We ran HSEsol on Mn₂ZnS₃ in Immm (uniaxial [001] strain of +4.5%) (remark: not the ground state) and found that its net moment is 1.7 μB/atom. When siderite (iron carbonate) is calculated with GGA-PBE (remark: not the ground state), the net moment is 0.0 μB/atom. We ran SCAN on Ru₂CoNi in P-6m2 and found that its net moment is 0.2 μB/atom. We ran r²SCAN on CoNiRh₄S₈ in F-43m (remark: doubtful) and found that its net moment is 0.1 μB/atom. When Heusler Co2FeSn in Fm-3m is calculated with WC, the net moment is 1.3 μB/atom. In experiments on Co2FeSn (Fm-3m), the saturation moment per atom is 1.295 μB (film, 5 K, magnetometry). When FePtNi2 in Pmma (+2.4% uniaxial strain along [100]) is calculated with GGA-PBE, the net moment is 1.2 μB/atom. We ran PBE+U on KNiAsO₄ in R-3 and found that its net moment is 0.0 μB/atom. We ran SCAN on Fe2CoPd5 in P4/mmm (+1.5% biaxial strain in the (100) plane) and found that its net moment is 1.3 μB/atom. When ilmenite TiFeO₃ (under biaxial strain of +1.2% in the (0001) plane) is calculated with LDA, the net moment is 0.8 μB/atom. When CdCr₂As₂O₁₀ in Fddd is calculated with r²SCAN, the net moment is 0.3 μB/atom. We ran GGA-PBE on CdMn₂Te₃ in P3m1 (uniaxial [0001] strain of +2%) and found that its net moment is 0.0 μB/atom. We ran PBE+U on LiNiSbO₄ in Imma and found that its net moment is 0.0 μB/atom.